Simulation summary

Sc5Bi (space group Cmmm) was studied in DFT (PBEsol), where its incompressibility equals 62 GPa.

Within optPBE-vdW, Zr4AuIn3 (space group P4/mmm) is found to have a density of electronic states g(E) within roughly 0.2 eV on either side of the Fermi level of 0.688 states/eV per atom.

Within HSE06 hybrid DFT, TaRuGe (space group P-6m2) is found to have an incompressibility of 246 GPa.

BaSi2 (space group P6/mmm) was studied in OFR2, where its density of electronic states g(E) within roughly 0.2 eV on either side of the Fermi level equals 0.617 states/eV per atom and its Fermi velocity averaged over the Fermi surface equals 5.446 10⁵ m/s.

VCrMnGe (space group F-43m) (uniaxially strained by -3.6% along [110], zero transverse strain) was studied in WC (remark: doubtful: differences from other cells or methods may come from unequal k-meshes, smearings or other settings), where its DOS spin polarization near EF equals -44.21 %, its largest local magnetic moment (spin contribution) equals 1.105 μ_B, its magnetocrystalline anisotropy energy (positive for an easy axis) equals -0.003 meV/atom and its magnetocrystalline anisotropy energy per unit volume (positive values favor an easy axis) equals -0.039 MJ/m³.

Within PET-OMat-S (machine-learned potential), AgPO3 (space group R-3) is found to have a polycrystalline shear modulus in the Voigt-Reuss-Hill approximation of 48.10 GPa, a Young's modulus (Voigt–Reuss–Hill average) of 127.3 GPa, a C11 of 319.6 GPa, a C12 of 114.5 GPa, a C13 of 47.65 GPa and a C33 of 138.5 GPa.

Ti2PdAuGa4 (space group Amm2) (in the unit cell of Sc2PdAuGa4) was studied in DFT (PBEsol), where its density of electronic states g(E) within roughly 0.2 eV on either side of the Fermi level equals 0.747 states/eV per atom.

Within r2SCAN meta-GGA, Cu2AuIn4 (space group C2/m) is found to have an elastic Debye temperature θD of 214.1 K.

Sn2ZnSb2 (space group P3m1) was studied in HSE06 hybrid DFT, where its computed VBM–CBM gap equals 0.0 eV.

ordered Sr0.5Ca0.5Ti2O5 (space group P1) ((100) plane strained biaxially by -2%) was studied in HSE12, where its computed minimum direct band gap equals 5.210 eV.

Within mBJ, wolframite InTaO4 (space group P2/c) ((010) plane strained biaxially by +1%) is found to have a hole effective mass (harmonic mean over directions) of 2.417 m_0.

F (space group R-3m) (at p = 2 GPa) was studied in DFT-LDA, where its average volume per atom equals 10 Å³ per atom.

Within WC, HgTe (space group P63/mmc) (at 4 GPa) is found to have a Fermi velocity averaged over the Fermi surface of 2.965 10⁵ m/s.

YScTa2O8 (space group I-4) (in the unit cell of YLuTa2O8) was studied in DFT (PBEsol), where its hole effective mass (harmonic mean over directions) equals 1.921 m_0.

In experiments on SrRuO3 (Pnma), the volume is 12.08 Å³/atom (diffraction). SrRuO3 (space group P63/mmc) was studied in SevenNet-l3i5 (machine-learned potential), where its average volume per atom equals 13 Å³ per atom.

Au8In2SnPbSb4 (space group Cmmm) was studied in r2SCAN+SOC, where its density of electronic states g(E) within roughly 0.4 eV on either side of the Fermi level equals 0.412 states/eV per atom.

inverse Heusler Fe2CoSi ((001) plane strained biaxially by +2%) was studied in GAM, where its average volume per atom equals 11 Å³ per atom.

Within r2SCAN meta-GGA, Sr2LuFeO6 (space group Fm-3m) ((001) plane strained biaxially by +1%) (remark: not the ground state) is found to have an average volume per atom of 13 Å³ per atom.

Within HSE06+D3(BJ), Te2SbAsCl2 (space group Cm) is found to have a computed minimum direct band gap of 1.244 eV, a polycrystalline shear modulus in the Voigt-Reuss-Hill approximation of 18.07 GPa, a Young's modulus (Voigt–Reuss–Hill average) of 45.18 GPa and a Voigt-Reuss-Hill Poisson ratio ν_VRH of 0.250.

Within DFT-LDA, ordered Ba2Cu2Te0.5S0.5Se2 (space group P-1) (remark: doubtful: it includes the strain energy of another functional's geometry) is found to have an enthalpy of formation of -1.1 eV atom⁻¹.

In experiments on unstrained LaF3 (P63/mmc), the volume is 13.70 Å³/atom (diffraction). LaF3 (space group P63/mmc) (+2% uniaxial strain parallel to [0001]) was studied in DFT (PBEsol), where its average volume per atom equals 14 Å³ per atom.

In experiments on AgIn2 (I4/mcm), the band gap is 0 eV (C16, a metal, no gap). CuAl2-type AgIn2 was studied in HSEsol, where its computed VBM–CBM gap equals 0.0 eV.

CsBe4As3 (space group P4/mmm) was studied in SevenNet-0 (machine-learned potential) (remark: without LO-TO splitting), where its highest-frequency Γ mode without LO–TO splitting equals 471 cm⁻¹.

Within DFT (PBEsol), ordered In0.8Al0.2P0.6As0.4 (space group Imm2) is found to have an average volume per atom of 25 Å³ per atom.

Y4AuAsSe2 (space group P2/m) was studied in DFT (PBEsol), where its average volume per atom equals 24 Å³ per atom.

MgCd2Sn2Se5 (space group R-3m) (ordering with R-3m symmetry, 40% of pairs unlike) was studied in r2SCAN meta-GGA, where its volumetric mass density equals 6.037 g/cm³ and its mean nearest-neighbour distance equals 2.876 Å.

Nb3Al2Mo4 (space group P-3m1) (-3% uniaxial strain parallel to [1-100]) was studied in HSE06 hybrid DFT, where its E(ε) − E(0) equals 7.836 meV/atom and its σ (uniaxial, tension positive) equals -5.736 GPa.

Within DFT (PBEsol), Cs2SnBrI3 (space group I4mm) is found to have a hole effective mass (harmonic mean over directions) of 0.117 m_0.

Within PET-OMAD-S (machine-learned potential), GaAlNSb (space group P2/m) (remark: without LO-TO splitting) is found to have a highest-frequency Γ mode without LO–TO splitting of 794 cm⁻¹.

Within r2SCAN meta-GGA, TaCo2Al5 (space group I4/mmm) (at p = 6 GPa) is found to have a density of electronic states g(E) within roughly 0.2 eV on either side of the Fermi level of 0.146 states/eV per atom, a polycrystalline shear modulus in the Voigt-Reuss-Hill approximation of 129.8 GPa, a Young's modulus (Voigt–Reuss–Hill average) of 315.9 GPa, a C11 of 350.2 GPa, a C12 of 102.2 GPa and a C13 of 116.7 GPa.

CaYLi2Sn2 (space group P-3m1) was studied in r2SCAN+SOC (remark: doubtful: it includes the strain energy of another functional's geometry), where its enthalpy of formation equals -0.7 eV atom⁻¹.

HfZr6N7 (space group R-3m) (at 9 GPa) was studied in r2SCAN meta-GGA, where its change in cell volume equals -3.118 %.